DFT results

Task: estimate the r²SCAN result for titanium incorporated on the molybdenum sublattice in NbMoAlC (niobium molybdenum aluminum carbide) in P6_3mc (1/8 substitution).
Answer: substitution energy -1.61 eV

Task: estimate the r2SCAN+rVV10 result for radium incorporated on the cesium sublattice in cesium nitrite (CsNO2) in P3_121 (1/9 substitution).
Answer: net spin magnetic moment per cell 1 μB and largest local magnetic moment (spin contribution) 0.124 μB

Task: estimate the PBEsol+SOC result for nickel incorporated on the lithium sublattice (site 2 of 2) in Li3AlGa2O6 (lithium aluminum gallium oxide) in C2/m (1/12 substitution).
Answer: net spin magnetic moment per cell 0.997 μB, largest local magnetic moment (spin contribution) 0.896 μB and maximum absolute m_orb over all atomic sites 0.068 μB

Q: What does r²SCAN give for niobium incorporated on the silicon sublattice in β-silicon nitride (Nb doping level: 4.17%)?
A: The net spin magnetic moment per cell is 1 μB.

Q: What does GGA-PBEsol give for Al4PAsSb2 in P3m1?
A: The bulk modulus B0 is 63 GPa.

Task: estimate the r²SCAN result for Mo substituting for Sc (site 3 of 3) in Sc5O2 in P-1 (1 in 20).
Answer: unit-cell parameter a 5.480 Å, lattice constant b 6.113 Å, cell parameter along the c axis 7.590 Å, mean dopant–neighbour distance over the 3 closest atoms 2.267 Å and relative change in mean atomic volume -1.715 %

Q: What does r2SCAN+D3(BJ) give for AuRb5O2Po in P4/mmm?
A: The calculated width of the largest electronic gap close to EF is 1.370 eV and the calculated E_gap (HOMO-LUMO) is 1.370 eV.

Task: estimate the mBEEF result for Cu substituting for Ca in CaMnF6 in R-3 (1 in 4).
Answer: net spin magnetic moment per cell 13 μB and largest local magnetic moment (spin contribution) 2.762 μB

Q: What does r²SCAN give for the (11-20) facet of YScSe2 (yttrium scandium selenide) in R3m (t_film = 7.6 Å)?
A: The surface energy σ is 1.02 J/m^2.

Task: estimate the GGA-PBEsol result for the (11-20) surface of CaZnOS in P63mc (5.6 Å film).
Answer: ionisation energy 5.15 eV

Task: estimate the PBEsol+SOC result for the (0001) facet of neptunium tribromide (NpBr3) in P6_3/m (t_film = 4.4 Å).
Answer: largest local magnetic moment (spin contribution) 3.631 μB and maximum absolute m_orb over all atomic sites 4.563 μB

Task: estimate the HSE result for neutral interstitial hydrogen in In4GaAlAs6 (indium gallium aluminum arsenide) in Pm (24-atom cell, chemical potentials of the pure elements) (remark: doubtful: it includes the strain energy of another functional's geometry).
Answer: E_f 1.61 eV

Task: estimate the DFT-LDA result for the (11-20) facet of molybdenum monoarsenide (MoAs) in P-6m2 (t_film = 5.0 Å).
Answer: mean density of states in a window of roughly ±0.2 eV centred on EF 0.511 states/eV per atom

Q: What does GGA-PBEsol give for CaRhP (calcium rhodium phosphide) in P2_13?
A: The bulk modulus B0 is 101 GPa.

Task: estimate the HSE result for the (110) facet of MnCo5Ga4 intermetallic in P4/mmm (t_film = 8.0 Å).
Answer: magnetic moment per atom 1.13 μB/atom

Q: What does HSE give for the (010) facet of Ba2SrReO6 (barium strontium rhenium oxide) in C2/m (t_film = 6.0 Å)?
A: The workfunction is 1.97 eV.

Task: estimate the WC result for CaCu4Zn2 intermetallic in I4/mmm.
Answer: mean density of states in a window of roughly ±0.2 eV centred on EF 0.354 states/eV per atom

Q: What does GAM give for indium incorporated on the gallium sublattice in ScZn2Ga intermetallic in P4/mmm (1/8 substitution)?
A: The mean density of states in a window of roughly ±0.4 eV centred on EF is 0.562 states/eV per atom.

Q: What does HSE give for B5P2AsSb2 in C2 (remark: doubtful)?
A: The electron band mass is 0.29 m_e.

Task: estimate the r2SCAN+D4 result for lanthanum lutetium oxide (LaLuO3) in C2/m.
Answer: electron band mass 1.26 m_e

Task: estimate the GGA-PBEsol result for the (11-20) facet of NdAl2Ge2 (neodymium aluminum germanide) in P-3m1 (t_film = 4.2 Å).
Answer: spin polarization near EF 77.29 % and largest local magnetic moment (spin contribution) 3.401 μB

Q: What does optB88-vdW give for the (010) surface of Sr3In4Ga2 in C2/m (4.9 Å film) (remark: doubtful: it includes the strain energy of another functional's geometry)?
A: The surface energy σ is 0.72 J/m^2.

Q: What does GGA-PBEsol give for the (110) facet of Fe2CoPd3 intermetallic in P4/mmm (t_film = 3.7 Å)?
A: The magnetic moment per atom is 1.56 μB/atom.

Task: estimate the HISS result for ordered PbS0.6Te0.4 (010) in R-3m (t_film = 8.7 Å).
Answer: calculated minimum direct band gap 1.912 eV

Task: estimate the GGA-PBEsol result for the (100) surface of BaMnN3 in Cmcm (4.2 Å film).
Answer: surface energy σ 1.00 J/m^2

Task: estimate the DD-r2SCANH result for Si substituting for P (site 3 of 3) in Ga2Al4P3As3 in Cm (1 in 6).
Answer: calculated width of the largest electronic gap close to EF 1.678 eV and calculated E_gap (HOMO-LUMO) 0.000 eV

Task: estimate the r2SCAN+D3(BJ) result for a nanosheet of TiHfSe3Te in Pm (2 monolayers).
Answer: mean density of states in a window of roughly ±0.2 eV centred on EF 0.204 states/eV per atom

Q: What does HSE06+D3 give for Y2O2BrI in P4mm?
A: The volume per atom is 22.4 A^3/atom.

Q: What does r²SCAN give for VB3 in C2/m?
A: The unit-cell parameter a is 7.587 Å, the lattice constant b is 2.941 Å, the cell parameter along the c axis is 5.890 Å, the ρ is 4.492 g/cm3, the average distance from each atom to its closest neighbor is 1.843 Å and the conventional unit-cell parameter β is 110.3 deg.

Task: estimate the HISS+SOC result for Zn2NBr in Pna2_1.
Answer: calculated minimum direct band gap 3.989 eV
In experiments on Zn2NBr (Pna21), the band gap is 3.28 eV.

Q: What does HSE give for the (010) surface of Fe5As in Cmmm (5.9 Å film) (remark: doubtful)?
A: The workfunction is 4.80 eV.

Q: What does DFT-LDA give for Pt3PdTe3Se5 in R3 (remark: doubtful: it includes the strain energy of another functional's geometry)?
A: The mixing enthalpy with respect to R-3 PdPt3Se8 and R-3 PdPt3Te8 is 14.51 meV/atom.